DFT results

| Compound | Space group | Functional | Calculated E_g [eV] | measured |
|---|---|---|---|---|
| Rb2OsO2F4 | C2/m | HSE06 hybrid DFT | 3.1 | - |
| CdTa2O6 | Pbcn | HSE06 hybrid DFT | 4.3 | - |
| Ta2CaN4 | Cmcm, orthorhombic | r2SCAN meta-GGA | 0.6 | - |
| RhNiTeO6 | P42nm, tetragonal | HSE06 hybrid DFT | 1.5 | - |
| BaHf(BO3)2 | R-3c | DD-r2SCANH with spin-orbit coupling | 8.4 | - |
| Ba3ZnO4 | R-3c | HSE06 hybrid DFT | 3.5 | - |
| BiAlB2O6 | C2, monoclinic | DD-RSH-CAM with spin-orbit coupling | 7.2 | - |
| BaAu2S2 | I41/amd | HSE06 hybrid DFT | 2.6 | band gap 2.49 eV |
| Al6Ge5 | R-3c, rhombohedral | G0W0 with spin-orbit coupling | 0.8 | - |
| ZnBeTe2 | I-42d | HSEsol | 2.7 | - |
| SnHf3O8 | P2, monoclinic | r2SCANh | 5.4 | - |
| InBiTeO6 | P312, trigonal | G0W0 with spin-orbit coupling | 3.3 | - |